First-principles data

Within LDA, MnFeNi₆ in P4/mmm (+0.5% biaxial strain in the (100) plane) is found to have a net spin moment of 1.2 μB per atom. TaP in I4₁md was studied in PET-MAD-S 1.6 (machine-learned potential), where its E_form equals -1.0 eV/atom. cubic TiC was studied in PBE, where its volume per atom equals 10 Å³/atom. Experimentally, it has a volume of 10.13 Å³/atom (diffraction). Within r²SCAN, BaAu2Se2 in I4/mmm is found to have an E_form of -0.8 eV/atom. Within PBE, AlBN₂ in P3m1 is found to have an E_form of -0.9 eV/atom. rock-salt RbF in Fm-3m (-3% biaxial strain in the (110) plane) was studied in RPBE+D3, where its volume per atom equals 25 Å³/atom. When unstrained RbF (Fm-3m) is measured, the volume is 22.43 Å³/atom (diffraction). Within PBEsol, TiSi₂NbC₄ in P3m1 (-0.8% biaxial strain in the (0001) plane) is found to have an out-of-plane strain normal to (0001) of 0.456 %. Within GFN1-xTB (tight binding), 2H-AlP is found to have a volume per atom of 22 Å³/atom. Within PBE, MgAl in P-6m2 is found to have a volume per atom of 19 Å³/atom. α-quartz SiO2 in P3221 (+1% uniaxial strain along [0001]) was studied in AM05, where its theoretical minimum vertical band gap equals 6.018 eV. In the lab, unstrained SiO2 (P42/mnm) shows an optical gap of 8.75 eV (single crystal, 290 K, optical absorption threshold). Within PBEsol, HfMnO₂S₂ in Cmmm (at 16 GPa) is found to have a near-Fermi-level density of states (DOS, window half-width ≈ 0.2 eV) of 0.162 states/eV per atom, a spin polarization P close to the Fermi level of 26.50 % and a highest spin moment of any atom of 2.538 μB. In₂GaN₃ in Cm (+1.2% uniaxial strain along [001]) was studied in PBE, where its longest Ga bond length in the first coordination shell equals 2.045 Å and its average Poisson strain equals -0.360 %. Within PBE+D3(BJ), NaAlTe2 in Amm2 (on the lattice of AgAlTe2) is found to have a theoretical E_g of 0.0 eV. Y₆ScInN₈ in C2/m (+3% uniaxial strain along [100]) was studied in SevenNet-0 (machine-learned potential), where its volume per atom equals 14 Å³/atom. Ag₄CoO₃ in Cc was studied in PBE+U, where its E_form equals -0.4 eV/atom. KCuH₂O₂ in C2 (at 2.5 GPa) was studied in PW91, where its volume per atom equals 13 Å³/atom. Sn₂S₂SeTe in P3m1 (-1.5% uniaxial strain along [0001]) was studied in revPBE+D3(BJ), where its near-Fermi-level density of states (DOS, window half-width ≈ 0.4 eV) equals 0.256 states/eV per atom. B₃N₂Sb in P6₃/mmc was studied in rVV10, where its volume per atom equals 14 Å³/atom. Within SCAN, BaAl₂SnO₆ in P4/mmm is found to have a near-Fermi-level density of states (DOS, window half-width ≈ 0.2 eV) of 0.158 states/eV per atom. AuScSe₂ in P3m1 was studied in PW91 (remark: doubtful: it relaxed to a cell whose proportions differ from the given one's by over 8%), where its volume per atom equals 28 Å³/atom. Within rev-vdW-DF2, ZrSiC₂ in P6₃mc is found to have an E_form of 0.0 eV/atom. Within PBE, hexagonal diamond Si is found to have a volume per atom of 20 Å³/atom. When Si (Fd-3m) is measured, the volume is 20.02 Å³/atom (diffraction). NbWS₃Se in P3m1 (-2% uniaxial strain along [11-20]) was studied in PBE, where its near-Fermi-level density of states (DOS, window half-width ≈ 0.2 eV) equals 0.437 states/eV per atom. Within PBEsol, ScRuNi2O6 in R3 (remark: not the ground state) is found to have a net spin moment of 0.3 μB per atom.